{"formula": "Zr5Te4", "sg": "I4/m", "case": "-0.8% biaxial strain in the (001) plane", "xc": "r²SCAN", "cell volume per atom [A^3/atom]": 25.2, "experimental value": "unstrained Zr5Te4 (I4/m): volume 24.74 Å³/atom (293 K, diffraction)"}